{"compound": "ZnGaSnSb3", "space_group": "Cc", "method": "r2SCAN+rVV10", "net magnetization [Bohr magnetons per atom]": 0.00}
{"compound": "CuBi", "space_group": "R-3m", "method": "optB86b-vdW", "remark": "with spin-orbit coupling", "energy relative to competing phases [meV per atom]": 138}
{"compound": "Ir2FeAl", "space_group": "Fm-3m", "method": "r2SCAN", "maximum on-site magnetic moment [μB]": 3.42, "saturation magnetization [T]": 0.98, "absolute value of the spin polarization at EF [%]": 72, "min(E_non-FM) − EFM [meV per magnetic atom]": 91.1}
{"compound": "YZn4Ge2", "space_group": "R-3m", "method": "r2SCAN", "ΔEf [eV atom⁻¹]": -0.18}
{"compound": "double perovskite Sr2CrOsO6", "space_group": "R-3", "system": "element: Cr", "method": "r2SCAN+U+V (U and V by linear response)", "highest r2SCAN+U+V on-site magnetic moment [μB]": 2.41}
{"compound": "Ta2VFe2CoSb3", "space_group": "P3m1", "method": "r2SCAN", "remark": "the magnetic order is undecided", "net magnetization [Bohr magnetons per atom]": 0.11}
{"compound": "vanadium(IV) oxide(M1)", "space_group": "P21/c", "method": "r2SCAN", "ΔEf [eV atom⁻¹]": -2.62, "measured": "formation enthalpy = -342 kcal/mol for V2O4 (298 K)"}
{"compound": "Cu2HfO4", "space_group": "P-1", "method": "r2SCAN", "ΔEf [eV atom⁻¹]": -2.00}
{"compound": "NbCr2C2", "space_group": "P-3m1", "system": "u: 5.4, double counting: fixed, bands: pbesol, kelvin: 600", "method": "PBEsol+DMFT at 600 K with U = 5.4 eV and a fixed double counting", "spectral weight on magnetic ions normalised to the total at the poorer edge of the DMFT energy gap, assigned 0 if there is no gap or a broad band sets it [%]": 0.00}
{"compound": "LaYH4", "space_group": "P4/nmm", "method": "r2SCAN", "volume per atom [Å3/atom]": 13.4}
{"compound": "La2Mn4GeSiC2", "space_group": "Amm2", "method": "r2SCAN", "B0 [GPa]": 87}
{"compound": "SrLa2Re4O12", "space_group": "Pm", "system": "transition: Néel", "method": "HSE06 fit to orders", "mean-field Néel temperature T_N from HSE06 energy mapping [K]": 1702, "Curie-Weiss temperature from HSE06 energy mapping [K]": -1960, "magnon bandwidth from HSE06 energy mapping [meV]": 305, "spin-wave velocity (HSE06, total-energy mapping) [km/s]": 99.0}
{"compound": "MgSiO3", "space_group": "Pbcn", "method": "r2SCAN", "ΔEf [eV atom⁻¹]": -3.06, "measured": "formation enthalpy = -1544 kJ/mol (Pbcn, 298 K)"}
{"compound": "BaSrBiF7", "space_group": "C2/m", "system": "non-spin-polarized", "method": "r2SCAN", "volume per atom [Å3/atom]": 16.0}
{"compound": "Cu2Ge3O8", "space_group": "C2/m", "method": "a test of r2SCAN+U's magnetic order (no splitting calculated)", "remark": "not an altermagnet", "mean altermagnetic spin-splitting energy calculated with the HSE06 hybrid functional [eV]": 0.000}
{"compound": "LaNi2Au3Sb4", "space_group": "Amm2", "method": "r2SCAN+rVV10", "calculated E_gap [eV]": 0.00}
{"compound": "Ba2Tc3O8", "space_group": "Cmmm", "method": "HSE06", "ΔEf [eV atom⁻¹]": -2.04}
{"compound": "LiFeAsO4", "space_group": "C2221", "method": "r2SCAN+U", "calculated E_gap [eV]": 2.32}
{"compound": "MgNb2RuSe6", "space_group": "Pmn21", "method": "r2SCAN+rVV10", "calculated E_gap [eV]": 0.00}
{"compound": "YTi3N5", "space_group": "Cmcm", "method": "r2SCAN", "net magnetization [Bohr magnetons per atom]": 0.00}
{"compound": "Sn2(PO4)F", "space_group": "P21/c", "method": "r2SCAN+rVV10", "theoretical density [g/cm^3]": 4.83, "energy relative to competing phases [meV per atom]": -6, "cohesive energy per atom [eV atom⁻¹]": 4.96}
{"compound": "Mn2Ge", "space_group": "Fm-3m", "method": "r2SCAN", "shear modulus G [GPa]": 43, "Young's modulus E [GPa]": 107}
{"compound": "Li3WO4(OH)", "space_group": "P-1", "method": "r2SCAN", "ΔEf [eV atom⁻¹]": -2.19}
{"compound": "Zr2TiO6", "space_group": "I41/amd", "system": "(101) facet", "method": "r2SCAN", "specific surface energy [J/m2]": 0.95}
{"compound": "cubic aluminium trifluoride", "method": "r2SCAN", "volume per atom [Å3/atom]": 11.6, "measured": "AlF3 (R-3c): volume = 10.92 Å³/atom (diffraction)"}
{"compound": "Sr3Al3N5", "space_group": "P-1", "method": "HSE06", "calculated minimum direct band gap [eV]": 3.58, "theoretical density [g/cm^3]": 4.29, "energy relative to competing phases [meV per atom]": -3}
{"compound": "Na3In2", "space_group": "P4132", "method": "r2SCAN, harmonic", "minimum optical phonon frequency at q = 0 (r2SCAN, imaginary given as negative) [cm^-1]": 46, "max. phonon frequency at q = 0 (r2SCAN, without NAC) [cm^-1]": 176, "r2SCAN frequency of the softest cell-doubling mode (imaginary shown as negative) [cm^-1]": 33, "largest imaginary phonon frequency (r2SCAN, given as negative, 0 if none) [cm^-1]": 0, "highest lattice vibrational frequency from the r2SCAN meta-GGA [cm^-1]": 176, "centre of gravity of the r²SCAN vibrational density of states [cm^-1]": 103}
{"compound": "Y2MnBBi", "space_group": "P-1", "method": "r2SCAN+rVV10", "theoretical density [g/cm^3]": 6.67, "energy relative to competing phases [meV per atom]": 215, "cohesive energy per atom [eV atom⁻¹]": 4.68, "total density of states (TDOS) at EF [per eV per atom]": 0.46}
{"compound": "tetragonal Ba2YCu3O6", "space_group": "P4/mmm", "method": "r2SCAN", "maximum on-site magnetic moment [μB]": 0.50, "saturation magnetization [T]": 0.00, "min(E_non-FM) − EFM [meV per magnetic atom]": -62, "measured": "ordered moment = 0.64 μB (single crystal, for Cu, neutron diffraction)"}
{"compound": "GaTiPN4", "space_group": "I-4", "method": "r2SCAN", "ΔEf [eV atom⁻¹]": -0.86}
{"compound": "LiMgZnCoMn2O8", "space_group": "P43", "method": "HSE06", "volume per atom [Å3/atom]": 9.7}
{"compound": "tungsten dinitride", "space_group": "Fd-3m", "method": "r2SCAN", "calculated E_gap [eV]": 0.96}